First-principles data

We ran HSE06 on Al5GaN6 in #156 and found that its calculated smallest direct gap is 4.824 eV.
When WSSe in P-3m1 is calculated with PBEsol, the calculated smallest direct gap is 1.700 eV. When WSSe (alloy, P63/mmc) is measured, the optical gap is 1.77 eV (1 layer, micro-photoluminescence peak).
We ran PBE0 on Pb2TiSnO6 in Amm2 and found that its calculated smallest direct gap is 4.126 eV.
When Si2N2O (disilicon dinitride oxide) in #36 (ε_biax = -1% in the (001) plane) is calculated with HSE06@PBE, the calculated smallest direct gap is 6.668 eV.
We ran PBE0 on cubic calcium hafnate and found that its calculated smallest direct gap is 6.470 eV.
When O6Sc2SnSr in #155 (at 8 gigapascals) is calculated with PBE, the calculated smallest direct gap is 1.375 eV.
We ran PBEsol on AlMgO4Sc in #160 (same cell size and shape as CdScAlO4) and found that its calculated smallest direct gap is 2.971 eV.
When C4HfSi3 in #156 is calculated with HSE06@PBE, the calculated smallest direct gap is 2.123 eV.
We ran PBE on AsLi2O6Ta in #148 (same cell size and shape as Li2TaNbO6) and found that its calculated smallest direct gap is 2.349 eV.
We ran PBE+D3(BJ) on O2SnZn in #129 and found that its calculated smallest direct gap is 1.472 eV.
We ran HSEsol on CsF2Tl in #123 (same cell size and shape as CsKF2) and found that its calculated smallest direct gap is 4.399 eV.
We ran PBE0@PBE on a two-dimensional structure of GeSb2SeTe3 and found that its calculated smallest direct gap is 1.268 eV.
We ran PBE0@PBE on ZnCdSn2O6 in Cm and found that its calculated smallest direct gap is 3.264 eV.
When Hf2Ti2S7Se in Cm is calculated with r2SCAN, the calculated smallest direct gap is 0.331 eV.
We ran GW (G0W0@PBE) on C2SiTi in #115 and found that its calculated smallest direct gap is 1.186 eV.
When ordered In0.8Al0.2P0.8Sb0.2 in #8 is calculated with PBE0, the calculated smallest direct gap is 1.410 eV.
We ran GW (G0W0@PBE) on AlAs3Ga2 in #119 (ε_biax = +3% in the (001) plane, all other strains zero) and found that its calculated smallest direct gap is 0.803 eV.
We ran r2SCAN on a two-dimensional structure of ordered In0.5Ga0.5S (-0.5% equibiaxial in-plane strain) and found that its calculated smallest direct gap is 2.578 eV.
When PbS2Sb2Te2 in #160 is calculated with LDA (remark: doubtful: the gap is so narrow that the bands may be crossed or inverted), the calculated smallest direct gap is 0.078 eV.
When ordered Hg0.5Zn0.5S in #8 (ε_biax = +1.5% in the (010) plane, all other strains zero) is calculated with PBEsol, the calculated smallest direct gap is 0.347 eV.
We ran HSE06@PBE on ZnO (zinc(II) oxide) (+1% uniaxial deformation along [0001], cell otherwise fixed) and found that its calculated smallest direct gap is 2.408 eV. In the lab, unstrained ZnO (wurtzite, P63mc) shows a band gap of 3.2 eV.
When α-quartz silicon dioxide (at 20 gigapascals) is calculated with HSE06@PBE, the calculated smallest direct gap is 8.627 eV. Experimentally, SiO2 (P42/mnm) at ambient pressure has an optical gap of 8.75 eV (single crystal, 290 K, optical absorption threshold).
When Al2InGaO6 in R3 (at 4 GPa) is calculated with LAK (remark: doubtful: the cell isn't fully relaxed), the calculated smallest direct gap is 4.434 eV.
When 14H-silicon carbide (ε_biax = +0.75% in the (10-10) plane) is calculated with PBE0@PBE, the calculated smallest direct gap is 4.605 eV. Experimentally, unstrained SiC (cubic, F-43m) has a smallest direct gap of 6.0 eV (300 K).